Q: What does GGA-PBE give for alpha-quartz silicon dioxide [P3$_{2}$21] (-0.8% biaxial strain in the (0001) plane)?
A: The volume is 13.2 Å³/atom.
In the lab, unstrained SiO2 (P3221) shows a volume of 12.58 Å³/atom (298 K, diffraction).

Task: estimate the PET-OMat-S (machine-learned potential) result for hexagonal MoWN$_{2}$ [P$\bar{6}$m2].
Answer: volume 10.3 Å³/atom

Task: estimate the PET-OMat-S+D3(BJ) (machine-learned potential) result for thortveitite-type Cd2As2O7 [C2/m].
Answer: volume 14.1 Å³/atom
As measured, it has a volume of 13.55 Å³/atom (293 K, diffraction).

Q: What does PET-OMAD-S (machine-learned potential) give for tetragonal molybdenum phosphide [P4/nmm]?
A: The volume is 13.6 Å³/atom.
In the lab, MoP (P-6m2) shows a volume of 14.35 Å³/atom (diffraction).

Task: estimate the r2SCAN+D3(BJ) result for W4Se3Te5 [Pm] (+1% biaxial strain in the (001) plane).
Answer: volume 24.4 Å³/atom

Task: estimate the rev-vdW-DF2 result for hexagonal zirconium mononitride [P6$_{3}$/mmc] (+1% uniaxial strain along [0001]).
Answer: volume 12.2 Å³/atom
Measurements on unstrained ZrN (Fm-3m) find a volume of 11.99 Å³/atom (diffraction).

Task: estimate the r2SCAN meta-GGA result for TaP [I41md] (-1.5% uniaxial strain along [100]).
Answer: volume 15.7 Å³/atom

Task: estimate the GGA-PBEsol result for Mg3Zn2CdS3Se3 [P31m] (-2.4% uniaxial strain along [0001]).
Answer: volume 23.2 Å³/atom

Q: What does MACE-MPA-0 (machine-learned potential) give for trigonal Cd$_{5}$HgSe$_{6}$ [P$\bar{3}$m1]?
A: The volume is 23.9 Å³/atom.

Task: estimate the MACE-MPA-0 (machine-learned potential) result for trigonal Mg$_{2}$Hg$_{3}$Zn$_{3}$S$_{8}$ [P3m1].
Answer: volume 23.4 Å³/atom

Task: estimate the PET-MAD-S 1.6 (machine-learned potential) result for cubic SiC$_{7}$ [P$\bar{4}$3m] (+1% biaxial strain in the (001) plane).
Answer: volume 7.0 Å³/atom

Task: estimate the GGA-PBE result for tetragonal NaAlTe$_{2}$ [I4/mcm].
Answer: volume 30.2 Å³/atom

Task: estimate the SevenNet-l3i5+D3(BJ) (machine-learned potential) result for hexagonal gadolinia.
Answer: volume 14.1 Å³/atom
Experiment gives Gd2O3 (Ia-3) a volume of 15.70 Å³/atom (diffraction).

Task: estimate the PET-OMat-S (machine-learned potential) result for orthorhombic PdNiGeSi [Pmc2$_{1}$] (+1.2% uniaxial strain along [100]).
Answer: volume 14.4 Å³/atom

Task: estimate the MACE-MPA-0 (machine-learned potential) result for IrRhCu6 [P-6m2].
Answer: volume 12.7 Å³/atom

Q: What does PET-OMat-S (machine-learned potential) give for GePbCSn [P3m1] (-1.5% biaxial strain in the (0001) plane)?
A: The volume is 24.1 Å³/atom.

Q: What does GGA-PBE give for MnNiO6Ti2 [R3, no. 146]?
A: The volume is 10.6 Å³/atom.

Q: What does WC give for orthorhombic BaSrHfTiO$_{6}$ [Pmmm]?
A: The volume is 13.1 Å³/atom.

Task: estimate the MACE-MPA-0 (machine-learned potential) result for orthorhombic TiPtSi [Pnma] (+2% biaxial strain in the (001) plane).
Answer: volume 15.4 Å³/atom

Task: estimate the PET-OMat-S (machine-learned potential) result for rhombohedral ZnSnPAs [R3m].
Answer: volume 24.8 Å³/atom

Task: estimate the GGA-PBE result for rhombohedral NaLiSbNbS$_{6}$ [R3] (+4.5% uniaxial strain along [0001]).
Answer: volume 26.5 Å³/atom

Task: estimate the GGA-PBEsol result for monoclinic Hf$_{2}$TiN$_{3}$ [C2/m] (-3% uniaxial strain along [001]).
Answer: volume 10.6 Å³/atom

Task: estimate the SevenNet-l3i5 (machine-learned potential) result for tetragonal PbCuOF [P4/nmm] (remark: doubtful: it relaxed to a cell whose proportions differ from the given one's by over 8%).
Answer: volume 14.4 Å³/atom

Q: What does PBE+D3(BJ) give for hexagonal ReWS$_{2}$Se$_{2}$ [P$\bar{6}$m2]?
A: The volume is 18.1 Å³/atom.